Calculated properties

HSE06 gives moganite (SiO2) (C2/c) (+0.8% biaxial strain in the (010) plane) a computed smallest direct gap of 7.920 eV. In the lab, unstrained SiO2 (P42/mnm) shows an optical gap of 8.75 eV (single crystal, 290 K, optical absorption threshold). r2SCAN gives cadmium metaborate (Cccm, no. 66) a computed smallest direct gap of 3.708 eV. r²SCANh gives KGaBr6 (P1) a computed smallest direct gap of 3.229 eV. SCAN+rVV10 gives the indium gallium aluminum phosphide InGaAl5P7 (R3m, no. 160) a computed smallest direct gap of 1.807 eV. HSE06+D3(BJ) gives the hafnium tin sulfide Hf2Sn3S10 (P-3m1, no. 164) a computed smallest direct gap of 2.499 eV. HSE06+D3 predicts that Sc2H2FBr3 (P3m1) (+2.25% shear strain between [11-20] and [0001]) has a computed smallest direct gap of 4.109 eV, an elastic strain energy of 0.247 meV atom⁻¹ and a shear stress σs of 0.072 GPa. DD-RSH-CAM gives anticotunnite lithium oxide (at 12 GPa) a computed smallest direct gap of 10.83 eV. r2SCAN predicts that zincblende zinc selenide has a computed smallest direct gap of 1.875 eV. When it is measured, the band gap is 2.7 eV (bulk). TASK gives the lead mercury zinc sulfide Pb2Hg3ZnS6 (P3m1, no. 156) a computed smallest direct gap of 1.476 eV. LC-ωPBE gives orthorhombic silicon disulfide (uniaxial strain ε = +2% along [001]) a computed smallest direct gap of 9.825 eV. HSE06 gives the mercury zinc telluride Hg3Zn4Te7 (R3m, no. 160) a computed smallest direct gap of 0.755 eV. PBEsol gives the strontium calcium oxide SrCaO2 (R-3m, no. 166) (-2% equibiaxial strain in (0001)) a computed smallest direct gap of 3.409 eV.